Computed values

aluminum nitride(110) surface (F-43m), film thickness 6.2 Å
functional: r2SCAN
IP: 5.91 eV
observed: AlN (P63mc): ionisation energy 9.5 eV (air-exposed epitaxial film, unchanged after sputter and anneal, synchrotron ARUPS)

gallium arsenide, slab model of the (110) surface, around 8 Å in thickness
functional: HSE06@PBE
IP: 5.35 eV

GeBiInTe4 (R3m), atomically thin sheet, 2 monolayers
functional: PBE
remark: doubtful
IP: 4.82 eV

CuPt-ordered InAlP2(11-20) surface, film thickness 6.1 Å
functional: PBE+D3
IP: 5.32 eV

Sn3GeSi2 (Imm2), (010) surface, 6.5 Å film, hydrogen-capped
functional: revPBE
IP: 4.18 eV

GeC (P-6m2), sheet, 1 layer
functional: AM05
IP: 4.82 eV

WS2 (P63/mmc), sheet, 1 layer
functional: PBE
IP: 5.57 eV
observed: WS2 (R3m): ionisation energy 5.74 eV (film, 1 layer)

hafnium titanate(010) surface (P2_12_12), film thickness 7.6 Å
functional: PBE
IP: 6.45 eV

CdI2-type platinum dioxide, atomically thin sheet, 1 ML
functional: LDA
IP: 7.08 eV

Ge3Sn(10-10) surface (P-3m1), 10.8-Å-thick slab passivated with hydrogen
functional: PBEsol
IP: 4.28 eV

CsCNS, (100) film, about 8 Å thick, with O for the outermost S
functional: PBE+D3(BJ)
IP: 5.23 eV

cadmium oxide, slab model of the (001) surface, approx. thickness 12 Å, Mg instead of the outermost Cd
functional: PBE+D3
IP: 4.91 eV